Simulation summary

| Compound | Symmetry | System | Theory | Result | measured |
|---|---|---|---|---|---|
| ordered Mg0.25Hg0.75Te | Pmn2_1 | - | HSE06 | computed maximum bandgap in the neighbourhood of the Fermi energy 0.849 eV; computed ε(lowest unoccupied) − ε(highest occupied) 0.849 eV | - |
| Sb2 Se1 Te2 | Pnma | - | r2SCAN | computed maximum bandgap in the neighbourhood of the Fermi energy 0.549 eV; computed ε(lowest unoccupied) − ε(highest occupied) 0.549 eV | Sb2 Se1 Te2 (alloy, R-3m): band gap = 0.38 eV (4.2 K, infrared transmission) |
| trirutile NiTa2O6 | - | vanadium dopant on a tantalum site, sublattice concentration 1/8 | RS-DDH | computed maximum bandgap in the neighbourhood of the Fermi energy 3.021 eV; computed ε(lowest unoccupied) − ε(highest occupied) 3.021 eV; total spin moment per cell 8 μB; highest spin magnetic moment among all atomic sites 1.729 μB | - |
| ordered In0.5Al0.5Sb | R3m | -1% biaxial strain in the (0001) plane ({111} of the parent cubic lattice) | r2SCAN+rVV10 | computed maximum bandgap in the neighbourhood of the Fermi energy 0.893 eV; computed ε(lowest unoccupied) − ε(highest occupied) 0.893 eV | - |